Computed values

[HSE06] rutile palladium(II) fluoride: ΔH_f = -1.39 eV/atom; vs experimental value: formation enthalpy -495 kJ/mol, or -1.71 eV per atom (at 298 K, by solution calorimetry)
[HSE06] Al2CuAsSe2 (I-4m2, No. 119): mean atomic volume = 22.3 A^3/atom
[PBEsol against the same mixture relaxed again] ZnHfO3 (R-3c), compare: mixture: formation energy with respect to competing phases (PBEsol) = 91 meV/atom
[r2SCAN] ThCoSi3 (thorium cobalt silicide) (I4mm, No. 107), (110) facet, non-spin-polarized: vacuum work function = 3.98 eV
[r2SCAN] MgNb2CO2 (P-3m1): mean atomic volume = 10.9 A^3/atom
[r2SCAN] Zr10Hf5YO29F (P1, No. 1): ΔH_f = -3.64 eV/atom
[r2SCAN] Ni9Zn2Ga7 intermetallic (P-31m, No. 162), slab: large: ΔE_H* (r2SCAN) = -0.44 eV, adsorption energy of CH3 calculated with the r²SCAN functional = 0.87 eV, r2SCAN adsorption energy of H relative to that of CH3 = -1.31 eV
[r2SCAN+U] Ba4Ni3CrP8O28 (P1, No. 1): bulk modulus B_0 = 49 GPa
[the study of doping limits (r2SCAN+rVV10, against HSE06's band edges)] Ba2Al2Se5 (barium aluminum selenide) (Pbca, No. 61): p-type dopability limit above the valence band edge = -0.03 eV, n-type doping limit (E_CBM − E_F) = 0.59 eV, larger of the doping-limit offsets E_C − E_lim(n) and E_lim(p) − E_V = 0.59 eV
[r2SCAN] Ti5N6 (titanium nitride) (P-4m2, No. 115): net magnetization = 0.00 μB/atom
[r2SCAN] NdCuZn intermetallic (Pnma, No. 62): ΔH_f = -0.30 eV/atom
[r2SCAN] NiGa16TiSn6O40 (P1), (010) surface, no spin: E_surf = 1.08 J m-2
[r2SCAN+rVV10] K2BeSnSe4 (potassium beryllium tin selenide) (I-42m, No. 121): mean atomic volume = 25.6 A^3/atom
[r2SCAN] TiTa2N3 (titanium tantalum nitride) (P6_3/mmc, No. 194): maximum atomic magnetic moment μ_max = 0.47 μ_B, saturation magnetization = 0.00 T, magnitude of the spin polarisation P at the Fermi energy = 0.00 %, lowest energy among non-FM spin configurations, referenced to FM = -9 meV per magnetic atom
[r2SCAN] Y2AgSe (yttrium silver selenide) (Cmcm, No. 63): ΔH_f = -1.18 eV/atom
[r2SCAN] Fe2VAl intermetallic (Fm-3m, No. 225), (110) facet, non-spin-polarized: E_surf = 3.30 J m-2
[r2SCAN] Li4Ca3Si2N6 (C2/c): shear modulus = 83 GPa, Young's modulus E = 195 GPa
[r2SCAN+U] Ni7Al2O10 (Pmma): bulk modulus B_0 = 208 GPa
[HSE06, as a correction to r2SCAN+rVV10] SrGa2Br6 (strontium gallium bromide) (R3, No. 146), (0001) facet: HSE06 E_vac − E_VBM at the most stable surface = 7.27 eV, electron affinity (EA) from the HSE06 hybrid functional = 3.15 eV
[HSE06 with spin-orbit coupling] 4H-silicon carbide: theoretical E_gap = 3.14 eV; vs experimental value: band gap 3.3 eV (4H, approximate)
[r2SCAN] AcMgSi (actinium magnesium silicide) (P4/nmm, No. 129): net magnetization = 0.26 μB/atom
[r2SCAN+U] Mn2ScSbO6 (R3): net magnetization = 0.00 μB/atom
[r2SCAN] Ta3AlSi5 (tantalum aluminum silicide) (C2, No. 5): shear modulus = 144 GPa, Young's modulus E = 344 GPa
[r2SCAN+rVV10] Sc5Se2S6 (P4_332, No. 212), (211) facet: vacuum work function = 6.42 eV